Q: What does r2SCAN+rVV10 give for the (111) facet of wolfram (space group Im$\bar{3}$m, no. 229) (film 3.6 angstroms in thickness)?
A: The calculated electronic band gap is 0.00 eV.
When bulk W (Im-3m) is measured, the band gap is 0 eV (a metal, no gap).